Simulation summary

Formula, Symmetry, Case, Functional, Average volume per atom [A^3/atom], experiment
Ag1 Cu5 P1, P4/mmm, -, r2SCAN, 13, -
P1 Pt5 Ti1, P4/mmm, ε_biax = +1% in the (001) plane, PET-OMat-S (machine-learned potential), 16, -
C10H9N3, P-1, at 1 GPa, PET-OMAD-S+D3(BJ) (machine-learned potential), 9, "C10H9N3 (P-1) at ambient pressure: volume = 10.40 Å³/atom (200 K, diffraction)"
C3 Zn2 Zr5, R-3m, -, PBEsol, 16, -
C1 Ga1 Hf2, R3m, P = 8 GPa, SCAN+rVV10, 15, -
Ga5 Mn3, Pmmm, -, PBEsol, 14, -
Hg2 Mg1 Te4 Zn1, Pmm2, -, optB88-vdW, 34, -
Zr2FeSi2, C2/m, -1.5% uniaxial strain along [001], PBEsol, 16, -